Calculated properties

When Gd2MgO2Se2 (R-3m) is calculated with r2SCAN meta-GGA, the max. atomic moment is 6.86 μB, the μ0M is 0.00 T and the energy change from FM to the most stable non-FM ordering is -3 meV per magnetic atom.

When LaMn2AuTe2O12 (C2/c, monoclinic) is calculated with r2SCAN+U, the max. atomic moment is 3.25 μB, the μ0M is 0.00 T and the energy change from FM to the most stable non-FM ordering is -8 meV per magnetic atom.

We ran r2SCAN+rVV10 on Cu16Cd7InCmSn7Te24S8 (P1, triclinic) (remark: the magnetic order is undecided) and found that its max. atomic moment is 6.65 μB, its μ0M is 0.05 T and its energy change from FM to the most stable non-FM ordering is 0.0 meV per magnetic atom.

When Zn26CrO27 (Fm-3m, cubic) is calculated with r2SCANh (remark: the magnetic order is undecided), the max. atomic moment is 2.51 μB and the μ0M is 0.07 T.

We ran r2SCAN meta-GGA on Ti6InGa (P-6m2) and found that its max. atomic moment is 0.42 μB, its μ0M is 0.00 T, its magnitude of the spin polarization at the Fermi level is 2 % and its energy change from FM to the most stable non-FM ordering is -7 meV per magnetic atom.

We ran r2SCAN meta-GGA on Mn5AlB6 (Pmmm, orthorhombic) and found that its max. atomic moment is 2.61 μB, its μ0M is 0.00 T, its magnitude of the spin polarization at the Fermi level is 0.00 % and its energy change from FM to the most stable non-FM ordering is -39 meV per magnetic atom.

We ran r2SCAN+U+rVV10 on copper(II) nitrate (Pmn21, orthorhombic) and found that its max. atomic moment is 0.71 μB, its μ0M is 0.00 T and its energy change from FM to the most stable non-FM ordering is -13 meV per magnetic atom.

When Mo31SiO47N (P1, triclinic) is calculated with r2SCAN+U, the max. atomic moment is 1.71 μB and the energy change from FM to the most stable non-FM ordering is -217 meV per magnetic atom.

When In3Se4S (Cm, monoclinic) is calculated with r2SCAN+rVV10 (remark: the magnetic order is undecided), the max. atomic moment is 0.36 μB, the μ0M is 0.06 T, the magnitude of the spin polarization at the Fermi level is 95 % and the energy change from FM to the most stable non-FM ordering is 0.0 meV per magnetic atom.

We ran r2SCAN meta-GGA on BaLa3Ga4 (Pmmn, orthorhombic) and found that its max. atomic moment is 0.11 μB, its μ0M is 0.04 T and its magnitude of the spin polarization at the Fermi level is 10 %.

When Sr2AgGe3(PO4)6 (P1, triclinic) is calculated with r2SCANh (remark: the magnetic order is undecided), the max. atomic moment is 0.48 μB, the μ0M is 0.00 T and the energy change from FM to the most stable non-FM ordering is -1 meV per magnetic atom.

We ran r2SCAN+U on MnSc2O4 (Cmcm, orthorhombic) and found that its max. atomic moment is 4.20 μB, its μ0M is 0.00 T and its energy change from FM to the most stable non-FM ordering is -22 meV per magnetic atom.

When Ca16La7BeSb8O48 (P1) is calculated with r2SCANh (remark: the magnetic order is undecided), the max. atomic moment is 0.72 μB.

When KMo2O5 (Pnma) is calculated with r2SCAN meta-GGA, the max. atomic moment is 1.01 μB, the μ0M is 0.00 T and the energy change from FM to the most stable non-FM ordering is -118 meV per magnetic atom.

We ran r2SCAN meta-GGA on KCoMnTe2 (Cc, monoclinic) (remark: the magnetic order is undecided) and found that its max. atomic moment is 4.15 μB and its μ0M is 0.00 T.

We ran r2SCAN meta-GGA on Sr16UTa6TcO24N8 (P2, monoclinic) and found that its max. atomic moment is 1.51 μB, its μ0M is 0.00 T and its energy change from FM to the most stable non-FM ordering is -33 meV per magnetic atom.

When Sr2Gd5As5O2 (I4/mmm, tetragonal) is calculated with r2SCAN meta-GGA (remark: the magnetic order is undecided), the max. atomic moment is 7.03 μB, the μ0M is 0.00 T, the magnitude of the spin polarization at the Fermi level is 0.00 % and the energy change from FM to the most stable non-FM ordering is -3 meV per magnetic atom.

When CoRuAs (P-62m, hexagonal) is calculated with r2SCAN meta-GGA, the max. atomic moment is 1.19 μB, the μ0M is 0.52 T, the magnitude of the spin polarization at the Fermi level is 2 % and the energy change from FM to the most stable non-FM ordering is 26 meV per magnetic atom.

When V5N6 (P63/mcm) is calculated with r2SCAN meta-GGA (remark: the magnetic order is undecided), the max. atomic moment is 0.50 μB, the μ0M is 0.12 T, the magnitude of the spin polarization at the Fermi level is 63 % and the energy change from FM to the most stable non-FM ordering is 1 meV per magnetic atom.

When Ni2GeO4 (Fd-3m) is calculated with r2SCAN+U, the max. atomic moment is 1.70 μB, the μ0M is 0.00 T and the energy change from FM to the most stable non-FM ordering is -3 meV per magnetic atom. Measurements on it find an ordered moment of 2.2 μB (spinel, for Ni, neutron diffraction).

We ran r2SCAN meta-GGA on NaGdI4 (P2/m) and found that its max. atomic moment is 7.00 μB, its μ0M is 0.00 T and its energy change from FM to the most stable non-FM ordering is -1 meV per magnetic atom.

When Co6Zn2N (Fm-3m) is calculated with r2SCAN meta-GGA (remark: the magnetic order is undecided), the max. atomic moment is 1.51 μB, the μ0M is 0.00 T, the magnitude of the spin polarization at the Fermi level is 0.00 % and the energy change from FM to the most stable non-FM ordering is -1 meV per magnetic atom.

When calcite-type iron borate is calculated with r2SCAN meta-GGA, the max. atomic moment is 3.94 μB, the μ0M is 0.00 T and the energy change from FM to the most stable non-FM ordering is -165 meV per magnetic atom. In the lab, it shows an ordered moment of 4.7 μB (for Fe, at 77 K) and a saturation magnetisation of 0.0115 T (300 K, weak net magnetisation of antiferromagnet).

When PuB6O12 (R-3, rhombohedral) is calculated with r2SCAN+rVV10 (remark: the magnetic order is undecided), the max. atomic moment is 2.12 μB, the μ0M is 0.11 T and the energy change from FM to the most stable non-FM ordering is 0.0 meV per magnetic atom.

When Nb7V8O28(PO4) (P1, triclinic) is calculated with r2SCAN+U (remark: the magnetic order is undecided), the max. atomic moment is 1.50 μB, the μ0M is 0.09 T and the energy change from FM to the most stable non-FM ordering is -26 meV per magnetic atom.

We ran r2SCAN+U on K2FeTiO4 (Pca21, orthorhombic) and found that its max. atomic moment is 3.32 μB, its μ0M is 0.00 T and its energy change from FM to the most stable non-FM ordering is -3 meV per magnetic atom.

When copper metasilicate (Pmma, orthorhombic) is calculated with r2SCAN+rVV10, the max. atomic moment is 0.71 μB, the μ0M is 0.00 T and the energy change from FM to the most stable non-FM ordering is -3 meV per magnetic atom.

We ran r2SCAN meta-GGA on Ni9Ir2Zn (P-3m1, trigonal) and found that its max. atomic moment is 0.83 μB, its μ0M is 0.70 T, its magnitude of the spin polarization at the Fermi level is 65 % and its energy change from FM to the most stable non-FM ordering is 24 meV per magnetic atom.

When NaAg7MnGa7O8S8 (P1, triclinic) is calculated with r2SCAN meta-GGA (remark: the magnetic order is undecided), the max. atomic moment is 3.39 μB, the μ0M is 0.08 T and the energy change from FM to the most stable non-FM ordering is 0.0 meV per magnetic atom.

When La2NpO6 (Fddd, orthorhombic) is calculated with r2SCAN meta-GGA, the max. atomic moment is 1.00 μB, the μ0M is 0.00 T and the energy change from FM to the most stable non-FM ordering is -3 meV per magnetic atom.

We ran r2SCAN meta-GGA on BaMn3Co8Ge3As2 (P4/nmm, tetragonal) (remark: the magnetic order is undecided) and found that its max. atomic moment is 3.86 μB, its μ0M is 0.77 T, its magnitude of the spin polarization at the Fermi level is 17 % and its energy change from FM to the most stable non-FM ordering is -46 meV per magnetic atom.

We ran r2SCAN meta-GGA on Pr2Co2Al (C2/c, monoclinic) (remark: 4f moments left out) and found that its max. atomic moment is 1.25 μB, its μ0M is 0.00 T, its magnitude of the spin polarization at the Fermi level is 0.00 % and its energy change from FM to the most stable non-FM ordering is -24 meV per magnetic atom.